Formula & Space group & Case & measured & Functional & Remark & Result \\
\hline
SiSI2 & C2/m, monoclinic & -1.5% strain applied along the [010] axis & - & rVV10 & - & first-shell S bond distance (max.) 2.072 Å; mean ε_trans 0.772 % \\
Hf2TaNbC4 & I4/mmm & - & - & PBE & doubtful & ΔE relative to the P4/mmm configuration 5.369 meV atom⁻¹ \\
CuZr & Pm-3m & -0.8% uniaxial strain along [110] & - & PBEsol & doubtful & net spin moment 0.09 μB per atom \\
tetragonal SrC2 & - & +3% strain applied along the [110] axis & unstrained SrC2 (I4/mmm): volume = 19.09 Å³/atom (diffraction) & r2SCAN & - & mean atomic volume 19.5 A^3/atom \\
AgTl & P4/mmm & - & - & PET-OMat-S (machine-learned potential) & doubtful: it relaxed to a cell whose proportions differ from the given one's by over 8% & elastic constant C44 3.24 GPa; Hill-averaged Poisson ratio 0.437; aggregate compressional wave velocity V_P 1.905 km s⁻¹; polycrystalline transverse sound velocity 0.638 km s⁻¹; θ_D from elastic constants 75.10 K \\
CoPd & P-6m2, hexagonal & - & CoPd (alloy, Fm-3m): ordered moment = 2 μB (for Co, neutron diffuse scattering) & revTPSS & - & density of states within about 0.2 eV of the Fermi energy 0.948 states/eV per atom; Fermi velocity averaged over the Fermi surface 3.580 10⁵ m/s; electron spin polarization in an energy window around E_F -72.22 %; maximum local spin moment 1.934 μB \\
LuYSc2O6 & P4/mmm & - & - & MACE-MPA-0 (machine-learned potential) & - & mean atomic volume 12.8 A^3/atom \\
Co4Pt3Pd & Pmmm & at 4 GPa & - & PET-OMat-S (machine-learned potential) & - & mean atomic volume 12.7 A^3/atom \\
AgAu2Bi & F-43m, cubic & - & - & PBEsol & - & mean atomic volume 20.0 A^3/atom \\
Na6NiO4 & Cmc21 & - & - & r2SCAN & - & maximum local spin moment 1.600 μB \\
GeSi3 & P3m1 & -2.4% biaxial strain in the (0001) plane & - & PBE & - & elastic strain energy 16.69 meV atom⁻¹; mean in-plane stress σ_∥ (positive = tensile) -5.414 GPa \\
TaWTe4 & P-6m2 & +2.25% shear strain between [1-100] and [0001] & - & rev-vdW-DF2 & - & density of states within about 0.2 eV of the Fermi energy 0.545 states/eV per atom; elastic strain energy 0.762 meV atom⁻¹; τ_shear 0.402 GPa \\
SbO2 & P4_2/mnm, tetragonal & - & SbO2 (phase not stated): optical gap = 2.95 eV (UV spectroscopy) & LAK & - & calculated energy band gap 0.00 eV \\
Li3As & P6/mmm, hexagonal & - & - & GLLB-SC & - & hole conductivity effective mass (directional harmonic mean) 0.664 mₑ \\
InGaN2 & P-4m2, tetragonal & - & - & PET-OMat-S (machine-learned potential) & - & elastic constant C44 104.6 GPa \\
CuPbF6 & P-1 & +1.5% shear strain between [001] and [100] & - & PBEsol & - & average distance from each atom to its closest neighbor 1.972 Å; shortest F–neighbor distance in the first coordination shell 1.922 Å; first-shell F bond distance (max.) 2.126 Å \\